DFT results

1. TiTaAl2 (Cmmm), Zr substituting for Ta, 1 in 9: DFT-PBEsol cell length a 5.617 Å, unit-cell parameter b 8.176 Å, c-axis length 2.818 Å, mean dopant–neighbour distance over the 12 closest atoms 2.876 Å, change in average atomic volume 0.908 %
2. PtNi (C2/m): DFT-PBEsol density of states N(E) averaged over approximately E_F ± 0.4 eV 1.510 states/eV per atom, spin polarization near the Fermi level -39.65 %, largest local magnetic moment (spin contribution) 0.715 Bohr magnetons; vs experimental value: Ni0.5Pt0.5 (alloy, Fm-3m): ordered moment 0.28 μB (for Ni, magnetic diffuse neutron scattering)
3. Pb₄TeSSe₂ (I4/mmm), (100) face, 9.2 Å thick film: r2SCAN+rVV10 calculated bandgap 0.56 eV
4. wurtzite beryllium oxide, (101̄0) face, 9.3 Å thick film: revTPSS (remark: doubtful: it includes the strain energy of another functional's geometry) surface energy σ 1.52 J/m²
5. InGaCuO4 (R3m), neutral O vacancy (next to 1 Ga), 28-atom cell, from the pure elements: DFT-r2SCAN (remark: doubtful: it includes the strain energy of another functional's geometry) E_form 4.03 eV
6. wurtzite aluminum nitride (P6₃mc): GW (G0W0@PBE) calculated bandgap 5.94 eV; vs experimental value: band gap 6.2 eV (adamantine, 300 K)
7. NbWCN (P3m1): DFT-PBE density of states N(E) averaged over approximately E_F ± 0.4 eV 0.407 states/eV per atom
8. Ge₆Si (C2/m), (100) face, 16.3-Å-thick slab passivated with hydrogen: DFT-PBE valence band maximum below the vacuum level 4.45 eV
9. ordered Ga₀.₂Al₀.₈P (I4̄), (100) face, 8.6 Å thick film: HSE06@PBE EA 4.67 eV
10. ordered Si₁.₅Ge₁.₅N₄ (Pm): HSE06@PBE calculated bandgap 4.82 eV
11. ordered Ti₀.₅Zr₀.₅N (P4/mmm): DFT-PBEsol calculated bandgap 0.00 eV
12. HfZrC2 (R-3m), (10-10) surface, 5.7 Å film: DFT-PBE average nearest-neighbor distance 2.141 Å, vertical distance between the film's topmost and bottommost nuclei 4.389 Å, minimum distance between any two atoms 2.127 Å
13. Mn₂FeNi (P4/mmm), (110) face, 4.0 Å thick film: DFT-PBEsol average nearest-neighbor distance 2.435 Å, vertical distance between the film's topmost and bottommost nuclei 2.622 Å, minimum distance between any two atoms 2.382 Å
14. ScGaN2 (P3m1): DFT-PBE cell length a 3.388 Å, c-axis length 5.303 Å, density 4.495 g/cc, average nearest-neighbor distance 2.005 Å, average distance between Ga and its 4 nearest neighbours 2.019 Å
15. CdHgSTe (R3m): DFT-PBEsol cell length a 4.370 Å, c-axis length 21.43 Å, density 6.643 g/cc, average nearest-neighbor distance 2.597 Å, minimum distance between any two atoms 2.503 Å
16. TiPtSi₂ (Pmn2₁): DFT-PBE ΔE_f -0.61 eV/atom
17. LaY (P6̄m2): DFT-PBEsol lowest optical phonon frequency at Γ (imaginary shown as negative) 54.08 cm^-1
18. Mo₃ReS₆Se₂ (Cm), neutral Mo-site vacancy (V_Mo) (site 2 of 3), 24-atom supercell, referenced to the pure elements: DFT-PBE (remark: doubtful: it includes the strain energy of another functional's geometry) E_form 5.34 eV
19. rhombohedral bismuth selenide, two-dimensional crystal, 3-layer stack: PBEsol+D3(BJ) valence band maximum below the vacuum level 5.54 eV
20. Bi₂Se₂IBr (Pmn2₁): DFT-r2SCAN (remark: doubtful: the cell and its end members may not have kept one structure) ΔE_mix vs. Pnma BiSeI and Pnma BiSeBr 4.228 meV/atom
21. SnSSe (Pm): GLLB-SC calculated smallest direct gap 1.679 eV
22. monoclinic gallium oxide, (100) face, 6.1 Å thick film: WC EA 5.14 eV; vs experimental value: electron affinity 4 eV (single crystal, (100) face, photoemission spectroscopy)
23. β-cristobalite silica (I4̄2d), F-for-O substitution (F_O), 1 out of 16: PBEsol+D3(BJ) calculated largest energy gap near the Fermi level 4.520 eV, calculated electronic gap between occupied and empty levels 0.118 eV; vs experimental value: undoped SiO2 (phase not stated): band gap 9.0 eV (indirect)
24. ordered PbTe₀.₇₅Se₀.₂₅, two-dimensional crystal: DFT-PBE (remark: doubtful: the cell and its end members may not have kept one structure) E_mix (reference: PbSe and PbTe sheets of the same type) 10.88 meV/atom
25. CsKSe₃ (Cmc2₁): DFT-PBE average distance between K and its 8 nearest neighbours 3.606 Å
26. ordered Ga₀.₄Al₀.₆As (Cm): rVV10 calculated largest energy gap near the Fermi level 0.865 eV, calculated electronic gap between occupied and empty levels 0.865 eV
27. MnFe₂ (P3̄m1), (0001) face, 7.1 Å thick film: PET-OMat-S (machine-learned potential) surface energy σ 2.79 J/m²
28. RbZrFeAs₂ (I4̄m2): DFT-PBEsol ΔE_f -0.50 eV/atom
29. ordered SnS₁.₅Te₀.₅ (Ima2): PET-OMAD-S (machine-learned potential) atomic volume 24.9 Å^3/atom
30. CuAl₅ (Cmmm), (100) face, 5.9 Å thick film: PET-MAD-S 1.6 (machine-learned potential) surface energy σ 1.19 J/m²
31. TaMoSe₄ (P6̄m2): PBE+D3(BJ) density of states N(E) averaged over approximately E_F ± 0.4 eV 0.366 states/eV per atom
32. GaAlO₃ (R3c), In-for-Ga substitution (In_Ga), 1 out of 8: DFT-PBEsol ΔE_sub 1.34 eV